Benchmark for Cr3B7O13Br (F-43c)

Volume. Calculations give 9.32 Å³/atom with r2SCAN+U and 9.29 Å³/atom with DFT-r2SCAN. Experiment gives 9.30 Å³/atom (diffraction).